compound; space group; system; method; remark; result; observed
ordered Al1.5Ga0.5O3; Cm; -; r²SCAN; -; "cell length a 11.95 Å; length of lattice vector b 2.948 Å; cell parameter along the c axis 5.664 Å"; -
TiSnS2Se2; P2/m; Sb_Sn, substitution level 1/4; PBE+D3(BJ); -; "cell length a 5.761 Å; length of lattice vector b 3.575 Å; cell parameter along the c axis 6.405 Å; mean distance between the dopant and its 6 nearest neighbours 2.653 Å; ΔV_atom/V_atom 0.153 %"; -
InGa2Al3N6; Cm; -; r²SCAN; -; "cell length a 11.79 Å; length of lattice vector b 3.195 Å; cell parameter along the c axis 7.596 Å"; -
MnZnO3; R32; La_Mn, substitution level 1/8; GGA-PBEsol; -; "cell length a 5.116 Å; cell parameter along the c axis 13.22 Å; mean distance between the dopant and its 6 nearest neighbours 2.408 Å; ΔV_atom/V_atom 4.577 %"; -
ordered GaSb0.5As0.5; P3m1; -; GGA-PBE; -; "cell length a 4.239 Å; cell parameter along the c axis 20.73 Å"; -
ordered Na0.5Li0.5NO3; R-3; Cd_Li, substitution level 1/4; GGA-PBE; -; "cell length a 4.973 Å; cell parameter along the c axis 16.70 Å; mean distance between the dopant and its 6 nearest neighbours 2.348 Å; ΔV_atom/V_atom 4.207 %"; -
La3Si2; P4/mbm; Al_Si, substitution level 1/12; GGA-PBEsol; -; "cell length a 7.838 Å; cell parameter along the c axis 4.390 Å; average distance from the impurity site to its closest neighbour 2.508 Å; ΔV_atom/V_atom 0.766 %"; -
BaCa2F6; Immm; -; GGA-PBE; -; "cell length a 4.106 Å; length of lattice vector b 5.827 Å; cell parameter along the c axis 12.09 Å; ρ_calc 3.805 g cm⁻³; average nearest-neighbor distance ⟨dNN⟩ 2.430 Å; shortest interatomic distance d_min 2.398 Å"; -
NbWAlC; P-6m2; B substituting for C, 1 in 8; GGA-PBE; -; "cell length a 3.084 Å; cell parameter along the c axis 13.66 Å; mean distance between the dopant and its 6 nearest neighbours 2.178 Å; ΔV_atom/V_atom 0.484 %"; -
ordered Sn0.5Ge0.5; P3m1; Sb_Sn (site 2 of 3), substitution level 1/12; GGA-PBEsol; -; "cell length a 4.337 Å; cell parameter along the c axis 10.69 Å; mean distance between the dopant and its 4 nearest neighbours 2.775 Å; ΔV_atom/V_atom 0.726 %"; -
MnFeAl2; P4/mmm; -; GGA-PBEsol; -; "cell length a 2.860 Å; cell parameter along the c axis 5.931 Å; ρ_calc 5.640 g cm⁻³; average nearest-neighbor distance ⟨dNN⟩ 2.478 Å; shortest interatomic distance d_min 2.446 Å"; -
ordered NbWS0.5Se3.5; Pm; Sb_Se (site 7 of 7), x_Sb = 14.3%; r²SCAN+D3(BJ); -; "cell length a 5.764 Å; length of lattice vector b 3.294 Å; cell parameter along the c axis 13.47 Å; mean distance between the dopant and its 3 nearest neighbours 2.934 Å; ΔV_atom/V_atom 1.738 %"; -
Sn3S2Se4; P3m1; Bi substituting for Se (site 3 of 4), 6.25% Bi; PBE+D3(BJ); -; "cell length a 3.806 Å; cell parameter along the c axis 17.96 Å; mean distance between the dopant and its 3 nearest neighbours 2.859 Å; ΔV_atom/V_atom 1.800 %"; -
AlN (aluminum nitride); Fm-3m; -; GGA-PBEsol; -; "cell length a 4.045 Å; ρ_calc 4.114 g cm⁻³; average nearest-neighbor distance ⟨dNN⟩ 2.022 Å; average distance between Al and its 6 nearest neighbours 2.022 Å"; "a = 4.04 Å (rocksalt); AlN (P63mc): density 3.3 g/cm³ (ceramic, AlN > 97%)"
ordered In0.375Ga0.25Al0.375N; P3m1; Si_Ga (site 2 of 2), substitution level 1/6; r²SCAN; -; "cell length a 3.269 Å; cell parameter along the c axis 21.60 Å; mean distance between the dopant and its 4 nearest neighbours 1.795 Å; ΔV_atom/V_atom -0.461 %"; -
TaNbO5; Pmm2; Mo_Nb (site 1 of 2), substitution level 1/4; GGA-PBE; -; "cell length a 3.851 Å; length of lattice vector b 7.462 Å; cell parameter along the c axis 6.213 Å; mean distance between the dopant and its 5 nearest neighbours 1.923 Å; ΔV_atom/V_atom -0.219 %"; -
ordered Si0.5Ge0.5; R-3m; O_Ge, substitution level 1/14; GGA-PBEsol; -; "cell length a 3.851 Å; cell parameter along the c axis 19.19 Å; mean distance between the dopant and its 4 nearest neighbours 2.294 Å; ΔV_atom/V_atom -3.636 %"; -
Co3Si; P63/mmc; -; GGA-PBEsol; -; "cell length a 4.890 Å; cell parameter along the c axis 3.903 Å"; a = 4.98, c = 4.07 Å (powder)
ScRu; R-3m; +2% biaxial strain in the (111) plane; GGA-PBEsol; -; "cell length a 4.571 Å; cell parameter along the c axis 5.356 Å"; -
Ru9Rh; P-6m2; Pd_Ru (site 4 of 5), x_Pd = 11.1%; r²SCAN; -; "cell length a 2.710 Å; cell parameter along the c axis 21.55 Å; mean distance between the dopant and its 12 nearest neighbours 2.735 Å; ΔV_atom/V_atom 0.999 %"; -
LaAlTa2O8; C2; -; r²SCAN; -; "cell length a 6.666 Å; length of lattice vector b 11.56 Å; cell parameter along the c axis 4.950 Å"; -
ScAlO3 (scandium aluminate); R32; Si_Al, substitution level 1/8; GGA-PBEsol; -; "cell length a 5.073 Å; cell parameter along the c axis 13.47 Å; mean distance between the dopant and its 6 nearest neighbours 1.841 Å; ΔV_atom/V_atom -0.533 %"; -
VTaTe4; P2/m; -; PBE+D3(BJ); -; "cell length a 6.308 Å; length of lattice vector b 3.624 Å; cell parameter along the c axis 6.475 Å; ρ_calc 8.329 g cm⁻³; average nearest-neighbor distance ⟨dNN⟩ 2.718 Å; conventional-cell β 90.09 °"; -
Mn2CoAu; P4/mmm; -; GGA-PBEsol; not the ground state; "cell length a 2.955 Å; cell parameter along the c axis 6.186 Å; ρ_calc 11.24 g cm⁻³; average nearest-neighbor distance ⟨dNN⟩ 2.549 Å; shortest interatomic distance d_min 2.493 Å"; -
Nb3Au2; -; film with its surfaces parallel to the (001) planes, ≈8-Å-thick layer; GGA-PBEsol; -; "cell length a 3.371 Å; average nearest-neighbor distance ⟨dNN⟩ 2.817 Å; thickness t measured between outermost atomic centres 6.019 Å"; -
NbSiC2; P63mc; N_C (next to 1 Nb and 3 Si), substitution level 1/16; r²SCAN; -; "cell length a 3.180 Å; cell parameter along the c axis 11.16 Å; mean distance between the dopant and its 4 nearest neighbours 2.002 Å; ΔV_atom/V_atom -0.609 %"; -
NaLiS; F-43m; -; GGA-PBE; -; "cell length a 6.210 Å; ρ_calc 1.720 g cm⁻³; average nearest-neighbor distance ⟨dNN⟩ 2.689 Å; average distance between Na and its 4 nearest neighbours 2.689 Å"; -
TiW; Cmmm; -; GGA-PBEsol; -; "cell length a 3.137 Å; length of lattice vector b 4.503 Å; cell parameter along the c axis 4.424 Å; ρ_calc 12.31 g cm⁻³; average nearest-neighbor distance ⟨dNN⟩ 2.711 Å; shortest interatomic distance d_min 2.711 Å"; -
cubic strontium titanate; Pm-3m; Ga_Ti, substitution level 1/8; DFT-LDA; -; "cell length a 3.854 Å; mean distance between the dopant and its 6 nearest neighbours 1.950 Å; ΔV_atom/V_atom -0.041 %"; -
LiSnTeSe; R3m; Br_Se, x_Br = 14.3%; GGA-PBE; -; "cell length a 4.154 Å; cell parameter along the c axis 20.66 Å; mean distance between the dopant and its 6 nearest neighbours 2.989 Å; ΔV_atom/V_atom 2.180 %"; -
TiSi4C5; R3m; -; GGA-PBEsol; -; "cell length a 3.113 Å; cell parameter along the c axis 38.72 Å"; -
Cu2ZnSnSe4; I-42m; -; GGA-PBEsol; -; "cell length a 5.666 Å; cell parameter along the c axis 11.32 Å"; a = 5.696, c = 11.385 Å